cubic Laves phase YbIr2 was studied in r²SCAN, with the LDA for the positron, where its defect-free positron lifetime τ_bulk equals 134 ps. Within r²SCAN, the (010) facet of thallium silver fluoride (TlAgF2) (Pnma, orthorhombic) (remark: perhaps lowered by a distortion) is found to have a surface energy of 0.19 J m-2. Within r²SCAN, gadolinium hafnium tantalum oxide (GdHfTaO6) (Pna21, orthorhombic) (remark: the magnetic order is undecided) is found to have a total magnetic moment per atom of 0.00 μB/atom. Within PET-MAD corrected by r²SCAN+U, by classical dynamics, barium lead cadmium fluoride (BaPbCdF6) (P3m1, trigonal) (element: F, temperature: 800, vacancies: 0) is found to have a base-10 logarithm of the fluorine tracer diffusion coefficient (or its upper limit) in the pristine crystal at 800 K from molecular dynamics using a DFT-corrected interatomic potential of -5.17 cm²/s, a log σ_ion (or upper bound) for F in the ideal lattice at T = 800 K of 0.08 log₁₀ of S/cm and an activation energy for F diffusion in the perfect crystal from MD with a DFT-corrected potential of 0.34 eV. Within r²SCAN+rVV10, KBaBi(BO3)2 (C2/m, monoclinic) is found to have a ρ_calc of 5.34 g cm⁻³, an energy relative to competing phases of 33 meV atom⁻¹ and an E_coh per atom of 5.63 eV atom⁻¹. BaSrCa5Bi2SiO6 (Amm2) was studied in r²SCAN, where its ρ_calc equals 4.97 g cm⁻³, its energy relative to competing phases equals 26 meV atom⁻¹ and its E_coh per atom equals 5.14 eV atom⁻¹. thorium germanate (I41/a, tetragonal) was studied in HSE06, where its computed band gap including spin-orbit coupling equals 6.07 eV and its energy relative to competing phases equals 18 meV atom⁻¹. Ba5Sb2O2 (P4/mmm, tetragonal) was studied in an optimally tuned hybrid (PBE-based), where its tuned SR EXX fraction equals 31.5 % and its second central moment of the Wannier function used in the tuning procedure equals 4.78 Å². Within r²SCAN, Ba7LaTa15TcO48 (P3, trigonal) is found to have a V/N of 15.4 Å3/atom. Within r²SCAN, the HfTa2Co2CuInSn2(051) surface (Imm2, orthorhombic) (spin polarization neglected) (remark: may be polar) is found to have a surface energy of 2.14 J m-2. A neutral O vacancy in PbAl2O4 (Ama2) (O-rich) was studied in r²SCAN, where its defect formation enthalpy ΔH_f equals 6.06 eV. Within r²SCAN+rVV10, the (112) facet of Rh-Ga compound Rh3Ga4 (P4/mmm, tetragonal) is found to have a surface energy of 1.50 J m-2. ordered CdSiSb0.5As1.5 (P2221, orthorhombic) was studied in r²SCAN+rVV10, where its shear modulus μ equals 32 GPa and its elastic modulus equals 82 GPa. Within r²SCAN, Mg2Cu3Si-type Mn2Co3Ge is found to have a total magnetic moment per atom of 2.13 μB/atom. titanium gold nitride (Ti4Au8N3) (P-3m1, trigonal) was studied in r²SCAN, where its total magnetic moment per atom equals 0.00 μB/atom. Within r²SCAN, Li2PtAl (F-43m) is found to have a V/N of 13.6 Å3/atom. When it is measured, the volume is 13.47 Å³/atom (diffraction). Within derived from HSE06, and from the study of doping limits (r²SCAN, against HSE06's band edges), thallium lanthanum oxide (TlLa3O6) (Ia-3, cubic) is found to have an energy span from the hole-doping limit to the electron-doping limit of 0.32 eV. calcium niobium sulfide (Ca3Nb2S7) (Cmc21, orthorhombic) was studied in r²SCAN+rVV10, where its total magnetic moment per atom equals 0.00 μB/atom. Within r²SCAN, lanthanum nickel silicide (LaNiSi) (P213, cubic) is found to have a mean formation energy of a set of vacancies of 1.63 eV. Within r²SCAN, FeRuP (P-62m) is found to have a total magnetic moment per atom of 0.00 μB/atom. Within r²SCAN+rVV10, silver indium telluride (Ag5InTe4) (P-42m, tetragonal) is found to have a computed E_g of 0.00 eV. BaPbAl4B4O14 (Amm2, orthorhombic) was studied in HSE06, where its computed minimum direct band gap equals 6.21 eV. Within HSE06, vanadium tungsten sulfide (V13WS26) (P-3, trigonal) is found to have a computed E_g of 0.00 eV. Within r²SCAN, aluminum monoxycarbide (I-42d, tetragonal) is found to have a ρ_calc of 3.05 g cm⁻³, an energy relative to competing phases of 102 meV atom⁻¹ and an E_coh per atom of 5.82 eV atom⁻¹. When Al2CO (wurtzite, P63mc) is measured, the density is 3.09 g/cm³ (X-ray density). Interstitial He in scandium tungsten nitride (Sc6WN8) (Fmm2, orthorhombic) was studied in r²SCAN, where its He-induced change in net cell magnetic moment (one atom added) equals 0.00 μ_B. A neutral O vacancy in Bi7Ta3O18 (P1) was studied in r²SCAN, where its change in total supercell magnetisation on introducing a vacancy equals 0.00 μ_B. rock-salt ZnO (Fm-3m) was studied in r²SCAN, where its V/N equals 9.7 Å3/atom. Experimentally, ZnO (P63mc) has a volume of 11.80 Å³/atom (diffraction). copper aluminum fluoride (CuAlF4) (P21/c, monoclinic) was studied in HSE06, where its formation energy equals -2.87 eV atom⁻¹. Within r²SCAN+rVV10, carbon dioxide (Cmce, orthorhombic) is found to have a computed E_g of 7.23 eV. Within r²SCAN+U, Y4V3SiO16 (Cm, monoclinic) is found to have a shear modulus μ of 51 GPa and an elastic modulus of 137 GPa. radium barium oxide (Ra7Ba25O32) (P-6m2, hexagonal) was studied in r²SCAN, where its bulk modulus K equals 73 GPa. silicon carbide (Pnnm, orthorhombic) was studied in HSEsol, where its V/N equals 10.3 Å3/atom. As measured, SiC (R3m) has a volume of 10.34 Å³/atom (diffraction).